crystal  space group  case  functional  remark  result  measured
Y$_3$ScO$_6$  R3, no. 146  (10-10) biaxial strain, ε = +1%  PET-OMAD-S (machine-learned potential)  -  E$_{strained}$ − E$_{unstrained}$ 1.961 meV atom⁻¹; mean in-plane stress σ$_∥$ (positive = tensile) 2.287 GPa  -
ordered Hf$_{0.25}$Ti$_{0.75}$N  Cmmm, no. 65  under +1.5% shear between [100] and [010]  GFN1-xTB (tight binding)  -  E$_{strained}$ − E$_{unstrained}$ 0.732 meV atom⁻¹; σ$_{shear}$ 1.655 GPa  -
PbZnSeTe  R3m, no. 160  -  DFT (PBEsol)  without LO-TO splitting  highest optical phonon frequency at Γ 143 1/cm  -
Ca$_6$Mn$_5$O$_{15}$  R32, no. 155  -  r2SCAN meta-GGA  -  highest spin moment of any atom 3.690 μ_B  -
Li$_2$AuBi  F-43m, no. 216  at 7.5 GPa  DFT (PBE)  -  V/N 17.6 A^3/atom  Li2AuBi (F-43m) at ambient pressure: volume 18.38 Å³/atom (diffraction)
O3-NaCoO$_2$  R-3m, no. 166  +2% axial strain in the [1-100] direction  DFT (PBEsol)  doubtful  static dielectric constant ε$_0$ 11.3  -
MoSSe  P-3m1, no. 164  (0001) biaxial strain, ε = -4.5%  PBE+D3(BJ)  -  strain along the (0001) plane normal 1.813 %  -
ZrTaNb$_4$N$_6$  C2/m, no. 12  (100) biaxial strain, ε = +1%  r2SCAN meta-GGA  -  d$_{max}$ from Zr to its first coordination shell 2.265 Å; strain along the (100) plane normal -0.967 %  -
NaHSeO$_4$  P2$_1$/c, no. 14  -  DFT (PBE)  -  electron effective mass m* 0.67 m_0  -
LiOsSi$_2$O$_6$  Fm-3m, no. 225  -  DFT (PBE)  -  V/N 11.2 A^3/atom  -
Hf$_3$Si$_3$N$_8$  R3, no. 146  -  PET-MAD-S 1.6 (machine-learned potential)  -  E$_{form}$ -1.35 eV atom⁻¹  -
NiV$_2$O$_3$F$_6$  Cc, no. 9  -  PBE+U  -  V/N 13.6 A^3/atom  -